Calculated properties

We ran GGA-PBE on tetragonal calcium magnesium lead germanide (Ca2MgPbGe2) [P-4m2] and found that its cell volume per atom is 29 A^3/atom. We ran LDA (VWN) on cubic intermetallic Ti2MoPt [Fm-3m] and found that its average DOS within approximately ±0.2 eV of the Fermi level is 0.393 states/eV per atom and its mean magnitude of the group velocity on the Fermi surface is 3.600 10⁵ m/s. We ran rVV10 on GeBi2Sb2Se7 [P3m1] (-1% biaxial strain in the (0001) plane) (remark: doubtful: the gap is so narrow that the bands may be crossed or inverted) and found that its computed minimum direct energy gap is 0.128 eV. When L12 CoNi3 [Pm-3m] is calculated with DFT-LDA, the average DOS within approximately ±0.2 eV of the Fermi level is 1.505 states/eV per atom, the mean magnitude of the group velocity on the Fermi surface is 2.357 10⁵ m/s, the spin polarisation near the Fermi level is -80.65 % and the maximum local spin moment is 1.768 Bohr magnetons. Experimentally, CoNi3 (alloy, Fm-3m) has an ordered moment of 1.9 μB (for Co, neutron diffuse scattering). We ran GGA-PBEsol on cubic nickel cobalt selenide (NiCo2Se4) [Fd-3m] ((001) biaxial strain, ε = -3%) and found that its cell volume per atom is 16 A^3/atom. When rhombohedral intermetallic W4Mo [R-3m] is calculated with SCAN, the heat of formation is 0.0 eV atom⁻¹. We ran GGA-PBEsol on trigonal intermetallic LiAuSn2 [P-3m1] (-1.5% [0001] uniaxial strain) and found that its average DOS within approximately ±0.2 eV of the Fermi level is 0.350 states/eV per atom, its mean magnitude of the group velocity on the Fermi surface is 9.938 10⁵ m/s and its uniaxial tensile stress (negative in compression) is -0.962 GPa. When CrCuSeTe [P3m1] is calculated with DFT-LDA (remark: doubtful: it includes the strain energy of another functional's geometry), the heat of formation is 0.0 eV atom⁻¹. When cubic rubidium silver manganese fluoride (Rb2AgMnF6) [Fm-3m] is calculated with r²SCAN, the net magnetic moment μ is 0.4 μB/atom. We ran GGA-PBE on tetragonal barium zirconium tin oxide (Ba2ZrSnO6) [P4/mmm] (-1% [001] uniaxial strain) and found that its hole effective mass m_h* harmonically averaged over directions is 1.188 m₀. When γ-tellurium dioxide (+0.8% [100] uniaxial strain) is calculated with GGA-PBE, the E(ε) − E(0) is 0.023 meV per atom and the uniaxial tensile stress (negative in compression) is 0.334 GPa. When tetragonal strontium hafnium zirconium oxide (Sr2HfZrO6) [P4/mbm] ((001) biaxial strain, ε = +2.4%) is calculated with GGA-PBE, the length of lattice vector a is 5.936 Å, the c lattice constant is 8.270 Å, the D_calc is 6.166 g/cc, the mean distance to the closest neighbouring atom is 2.212 Å, the shortest Hf–X distance (X in the first shell) is 2.057 Å and the maximum first-shell bond length around hafnium is 2.129 Å. When trigonal magnesium beryllium phosphide (MgBe2P2) [P-3m1] (-2.4% uniaxial deformation along [11-20], cell otherwise fixed) is calculated with HSE06@PBE, the computed minimum direct energy gap is 3.299 eV. When hexagonal ScMg2Se3F [P-6m2] ((0001) biaxial strain, ε = -1.5%) is calculated with CHGNet 0.3.0 (machine-learned potential), the E(ε) − E(0) is 3.329 meV per atom and the mean in-plane stress (negative in compression) is -1.960 GPa. We ran r²SCAN on orthorhombic intermetallic MnFePd3Ni3 [Pmmm] and found that its net magnetic moment μ is 1.3 μB/atom. We ran GGA-PBE on rhombohedral intermetallic Hf2FePt3 [R-3m] (remark: doubtful: it includes the strain energy of another functional's geometry) and found that its heat of formation is -0.7 eV atom⁻¹. When monoclinic gallium aluminum nitride (Ga2AlN3) [Cm] (+3% uniaxial deformation along [100], cell otherwise fixed) is calculated with HSE06@PBE, the computed minimum direct energy gap is 3.532 eV. As measured, Ga2AlN3 (alloy, P63mc) has a band gap of 4.09 eV (film, photoluminescence peak). When AlSi2TaO8 [I-4m2] (on the lattice of ScSi2TaO8) is calculated with GGA-PBE, the CBM effective mass is 1.41 m₀. When w-aluminum nitride (strained +3.6% in shear between [0001] and [11-20]) is calculated with DFT-LDA, the computed minimum direct energy gap is 4.305 eV. Experimentally, unstrained AlN (wurtzite, P63mc) has a band gap of 6.28 eV (300 K). When hexagonal intermetallic Fe7Ru [P-6m2] (at 4 GPa) is calculated with r2SCAN+rVV10, the cell volume per atom is 10 A^3/atom. When Sc4AlGaN6 [C2/m] (+2.4% biaxial strain in the (001) plane) is calculated with GGA-PBE, the CBM effective mass is 0.38 m₀. When orthorhombic hafnium zirconium oxide (Hf3ZrO8) [Amm2] (biaxially strained by +1.5% in the (001) plane, cell otherwise fixed) is calculated with GGA-PBE (remark: doubtful), the hole effective mass m_h* harmonically averaged over directions is 1.492 m₀ and the E(ε) − E(0) is 8.446 meV per atom. When MgIn2TiS6 [R3] is calculated with AM05 (remark: doubtful), the CBM effective mass is 0.39 m₀. When tetragonal cobalt vanadium bismuth oxide (CoVBiO6) [P42nm] is calculated with PBE+U, the heat of formation is -1.7 eV atom⁻¹.